[r²SCAN] Sn2Zn2AsP3 in C2, #5, evaluated at temperature T = 300 K: lattice thermal conductivity (kL) = 26 W m⁻¹ K⁻¹, lattice thermal conductivity κ_pure of isotopically pure material = 27 W m⁻¹ K⁻¹, lattice thermal conductivity including grain-boundary scattering (100 nm grains) = 7.5 W m⁻¹ K⁻¹, lattice thermal diffusivity = 16 mm²/s, isochoric heat capacity per unit volume = 1.62 MJ/(m³ K), anharmonic phonon line width in % of frequency (heat-capacity-weighted average) = 0.63 [measured: ZnSnP1.5As0.5 (alloy, I-42d): thermal conductivity 2.2 W/(m K) (300 K, flash thermal diffusivity)]
[HSE06 with spin–orbit coupling] PtZnF6 in R-3, #148, n-type carriers: thermoelectric power (TEP) at 900 K with doping of 1e+18 per cubic centimetre = -819 μV K⁻¹, thermoelectric power (TEP) at 900 K with doping of 1e+19 per cubic centimetre = -620 μV K⁻¹, thermoelectric power (TEP) at 900 K with doping of 1e+20 per cubic centimetre = -422 μV K⁻¹, thermoelectric power (TEP) at 900 K with doping of 1e+21 per cubic centimetre = -226 μV K⁻¹
[r²SCAN] zinc-blende boron nitride, evaluated at temperature T = 300 K: lattice thermal conductivity (kL) = 850 W m⁻¹ K⁻¹, lattice thermal conductivity κ_pure of isotopically pure material = 1900 W m⁻¹ K⁻¹, lattice thermal conductivity including grain-boundary scattering (100 nm grains) = 220 W m⁻¹ K⁻¹, lattice thermal diffusivity = 380 mm²/s, isochoric heat capacity per unit volume = 2.25 MJ/(m³ K), anharmonic phonon line width in % of frequency (heat-capacity-weighted average) = 0.042 [measured: thermal conductivity 7.4 W/(cm K) (zincblende)]
[r²SCAN] TaLaCa2O6 in Pc, #7 (remark: without LO-TO splitting): highest Γ-point phonon frequency = 754 1/cm